DFT-PBE predicts that PbF2 (P42/mnm) has a density of 6.38 g/cm³, an energy above competing phases of 48 meV/atom and a cohesive energy of 4.08 eV/atom. As measured, PbF2 (phase not stated) has a density of 8.24 g/cm³ (293 K, one of two values) and a cohesive energy of 244.2 kcal/mol, or 3.53 eV per atom. DFT-r2SCAN gives NiTiN2 (R-3m) a density of 6.03 g/cm³ and a cohesive energy of 5.61 eV/atom. DFT-r2SCAN gives LaIrAl4Si2 (P4/mmm) a bulk modulus of 110 GPa. DFT-r2SCAN predicts that LaCu$_{3}$Ni$_{4}$O$_{12}$ (Im$\bar{3}$) has a density of 6.68 g/cm³, an energy above competing phases of -17 meV/atom, a cohesive energy of 4.71 eV/atom and a states at Fermi level of 0.17 per eV per atom. DFT-r2SCAN gives Y$_{6}$Ni$_{2}$Ga (Immm) a net moment of 0.00 μB/atom. DFT-PBE gives inverse perovskite TlCa3N a volume of 24.2 Å³/atom. DFT-PBE predicts that P$_{2}$O$_{3}$ (phosphorus trioxide) (I2$_{1}$3) has a volume of 25.7 Å³/atom. Experiment gives P2O3 (P21/m) a volume of 16.60 Å³/atom (diffraction). DFT-HSE06 gives RaCl$_{2}$ (radium chloride) (P4/nmm) a calculated band gap of 5.58 eV. r2SCAN+rVV10 gives AuS$_{2}$Br (C2/m) a density of 6.13 g/cm³, an energy above competing phases of 84 meV/atom and a cohesive energy of 2.87 eV/atom. r2SCAN+U predicts that Mn$_{3}$VO$_{6}$ (C2) has a volume of 11.3 Å³/atom. DFT-r2SCAN gives La$_{2}$Os$_{2}$Zn (C2/c) an energy of formation of -0.13 eV/atom. r2SCAN+D4 predicts that Se$_{6}$Br$_{4}$ (C2/m) has a calculated band gap of 1.03 eV. DFT-HSE06 gives KBa$_{2}$LaS$_{4}$ (Cmmm) a calculated band gap of 3.22 eV. rev-vdW-DF2 gives ScBC (Cmcm) a density of 3.53 g/cm³, an energy above competing phases of 102 meV/atom and a states at Fermi level of 0.18 per eV per atom. r2SCAN+rVV10 predicts that Hg$_{2}$InGa$_{3}$Te$_{8}$ (P$\bar{4}$) has a density of 6.36 g/cm³, an energy above competing phases of 1 meV/atom and a cohesive energy of 2.73 eV/atom. r2SCAN+rVV10 with independent particles and G0W0's gap, where absorption reaches 1 per μm gives ZnSc2S4 (Fd-3m) (gap: G0W0, wavelength: 480, thickness: 500) (remark: 1.06 eV above the gap) a photon energy at which absorption reaches 1 per μm of 3.11 eV. r2SCAN+D4 predicts that As$_{2}$O$_{3}$ (arsenic trioxide) (C2) has a density of 3.90 g/cm³. Experimentally, As2O3 (amorphous) has a density of 3738 kg/m³ (298 K). r2SCAN+rVV10 predicts that Re2TcNi2 (Cmcm) has a density of 15.26 g/cm³, a cohesive energy of 6.54 eV/atom and a states at Fermi level of 0.732 per eV per atom. the learned potential PET-MAD, at its own relaxed structure and not DFT's predicts that Y$_{3}$TiSb$_{5}$ (P6$_{3}$/mcm) has a volume in a learned potential, at its own relaxed structure of 25.42 Å³ per atom, a formation energy in a learned potential, at its own relaxed structures of -0.982 eV per atom and an energy above rivals in a learned potential, at its own relaxed structures of 95 meV per atom. HSEsol predicts that KSnAs (R3m) has an energy of formation of -0.43 eV/atom. r2SCAN+U gives CrTiO$_{4}$ (Cmmm) an energy of formation of -2.64 eV/atom. r2SCAN+U gives distorted infinite-layer CaFeO$_{2}$ a bulk modulus of 113 GPa. DFT-PBEsol predicts that In(OH)$_{3}$ (indium hydroxide) (Cc) has a volume of 8.5 Å³/atom. HSE06+D3 predicts that KCuGaF$_{6}$ (P$\bar{4}$2$_{1}$m) has a volume of 13.6 Å³/atom. Measurements on KCuGaF6 (P21/c) find a volume of 13.52 Å³/atom (diffraction). DFT-r2SCAN predicts that CsRh$_{4}$Zn$_{2}$Si$_{2}$ (P4/mmm) has a density of 6.93 g/cm³, a cohesive energy of 4.31 eV/atom and a states at Fermi level of 0.212 per eV per atom. DFT-r2SCAN gives γ2′-AuCd a bulk modulus of 104 GPa. DFT-r2SCAN predicts that Cs$_{2}$K$_{2}$NiO$_{4}$ (Pmmn) has a volume of 21.9 Å³/atom. r2SCAN+rVV10 gives CsPbF$_{3}$ (cesium lead fluoride) (R3c) a volume of 21.4 Å³/atom. In experiments on CsPbF3 (R3c), the volume is 21.84 Å³/atom (diffraction). DFT-r2SCAN predicts that EuPSe$_{3}$ (P2$_{1}$/c) has a calculated least direct gap of 0.55 eV. DFT-r2SCAN gives Gd$_{2}$Ga$_{3}$Ge (P$\bar{6}$m2) a net moment of 0.00 μB/atom. r2SCAN+rVV10 gives Tl$_{10}$Hg$_{3}$Cl$_{16}$ (I4/m) an energy of formation of -1.11 eV/atom. DFT-PBE gives Mg$_{2}$Sb$_{2}$O$_{5}$ (C2/c) a net moment of 0.00 μB/atom.